Computed values

formula & space group & case & experiment & functional & remark & highest-frequency Γ mode without LO–TO splitting [cm-1] \\
\hline
Tl$_3$VO$_4$ & No. 44 & -1.5% strain applied along the [100] axis & - & DFT (r2SCAN) & without LO-TO splitting & 835 \\
FrNa$_2$AsSe$_4$ & No. 121 & - & - & DFT (LDA) & without LO-TO splitting & 289 \\
IrPt & No. 166 & - & - & hybrid DFT (HSE06) & without LO-TO splitting & 206 \\
Ca3SbBr3 & Pm-3m & - & - & DFT (r2SCAN) & without LO-TO splitting & 226 \\
Te & No. 152 & -0.5% strain applied along the [0001] axis & unstrained Te (crystalline tellurium (helical chains), P3121): highest zone-centre phonon = 144 cm⁻¹ (Raman spectroscopy) & hybrid DFT (HSE06) & without LO-TO splitting & 158 \\
Mg$_2$RhAu$_4$ & No. 139 & - & - & DFT (PBEsol) & without LO-TO splitting & 266 \\
ZrAl2Si2 & P-3m1 & - & - & PET-MAD-S 1.6 (machine-learned potential) & without LO-TO splitting & 386 \\
AsAt$_3$ & No. 148 & - & - & HSE06+D3 & without LO-TO splitting & 189 \\
Ta$_9$Sn$_2$Pb & No. 12 & -1.2% isotropic strain within the (100) plane & - & DFT (r2SCAN) & without LO-TO splitting & 213 \\
Al$_3$AsSb$_2$ & No. 186 & - & - & DFT (PBEsol) & without LO-TO splitting & 360 \\
MgCd4O5 & I-4 & - & - & DFT (PBEsol) & without LO-TO splitting & 506 \\
Cd$_2$Zn$_3$S$_2$Se$_3$ & No. 44 & +1% isotropic strain within the (001) plane & - & DFT (PBEsol) & without LO-TO splitting & 291 \\
MgHgSn$_2$P$_4$ & No. 82 & - & - & DFT (r2SCAN) & without LO-TO splitting & 365 \\
thortveitite-type Sc$_2$Ge$_2$O$_7$ & - & ε$_{biax}$ = +3% in the (100) plane, all other strains zero & - & DFT (r2SCAN) & without LO-TO splitting & 985 \\
Ca$_2$SeH$_2$ & No. 139 & - & - & BEEF-vdW & without LO-TO splitting & 1005 \\
Au$_2$GaAlO$_4$ & No. 58 & - & - & PET-OMAD-S (machine-learned potential) & without LO-TO splitting & 708 \\